DFT results

trigonal ordered Ga0.5Al0.5N (space group P3m1), biaxially strained by +1% in the (0001) plane | PBEsol | lowest optical phonon at the zone centre (negative if imaginary): 183.1 cm⁻¹
trigonal ordered In0.5Al0.5As0.5Sb0.5 (space group P3m1) | PBE | volume: 30.0 Å³ per atom
cubic Hf1 O6 Pb2 Sr1 (space group Fm-3m) | revPBE | formation energy: -1.62 eV per atom
orthorhombic Ag1 F10 Mn1 Ti2 (space group Fddd) | PBE+U | lattice constant a: 7.765 Å | lattice constant b: 13.52 Å | lattice constant c: 16.37 Å
InTe (space group C2/m) | PBE+D3(BJ) | density: 6.595 g/cm³ | mean distance to the nearest neighbour: 2.880 Å | lattice constant a: 12.39 Å | lattice constant b: 4.456 Å | lattice constant c: 4.712 Å | β of the conventional cell: 110.2 ° [measured: InTe (I4/mcm): density 6.29 g/cm³ (298 K)]
monoclinic B2 Co2 Fe1 Ni1 (space group Cm), biaxially strained by +2% in the (010) plane | LDA (remark: doubtful: the average over energy may be far from the value at the Fermi level itself, and can even change the other way) | density of states within about 0.2 eV of the Fermi level: 1.175 states/eV per atom
IrPt2 (space group Immm), +2% biaxial strain in the (001) plane | PBE | lattice constant a: 2.855 Å | lattice constant b: 3.992 Å | lattice constant c: 8.194 Å | density: 20.71 g/cm³ | mean distance to the nearest neighbour: 2.720 Å | shortest distance from Ir to its first shell of neighbours: 2.742 Å
SnGeSe2 (space group P4/mmm) | PET-OMAD-S (machine-learned potential) | elastic constant C44: 14.02 GPa | Poisson's ratio (Hill average): 0.312 | longitudinal speed of sound in a polycrystal: 4.040 km/s | transverse speed of sound in a polycrystal: 2.110 km/s | elastic Debye temperature: 243.9 K
tetragonal Mg1 O4 Pb3 (space group P4/mmm) | rVV10 (remark: without LO-TO splitting) | highest zone-center phonon frequency: 554 cm⁻¹
monoclinic Al1 La1 N4 Sc2 (space group P2/m), fixed YSc2AlN4 cell | r2SCAN | elastic Debye temperature: 659.1 K
LuYCo4 (space group F-43m), spins alternating (001) planes | PBE | net magnetic moment: 0.00 μB per atom
hexagonal B1 N1 (space group P-6m2), 1.5 GPa | GFN1-xTB (tight binding) (remark: without LO-TO splitting) | highest zone-center phonon frequency: 1263 cm⁻¹ [measured: B1 N1 (hexagonal, AA' stacking, P63/mmc) at ambient pressure: highest zone-centre phonon 1366 cm⁻¹ (Raman spectroscopy)]
ZrWO5 (space group Pmm2), at 5 GPa | PET-MAD-S 1.6 (machine-learned potential) | volume: 12.7 Å³ per atom
monoclinic Co2 Si2 Ti1 V1 (space group P21/m) | MACE-MPA-0 (machine-learned potential) | volume: 12.6 Å³ per atom
orthorhombic Si4 Ti1 W1 (space group Amm2) | r2SCAN | density: 6.832 g/cm³ | mean distance to the nearest neighbour: 2.546 Å | lattice constant a: 3.849 Å | lattice constant b: 3.372 Å | lattice constant c: 12.88 Å | mean distance from the W site to its 10 nearest neighbours: 2.621 Å
orthorhombic Al2 Co1 Pt2 (space group Imm2) | EAM (force field) | lowest optical phonon at the zone centre (negative if imaginary): 79.33 cm⁻¹